Computed values

zinc-blende CdS, (110) surface plane, 12.6 Å thick / vdW-DF-cx / EA: 4.7 eV [experiment: CdS (P63mc): electron affinity = 4.8 eV (single crystal, photoemission)]
KNO3 (space group R3m), (11-20) surface plane, 8.3 Å thick / r²SCAN / EA: 2.8 eV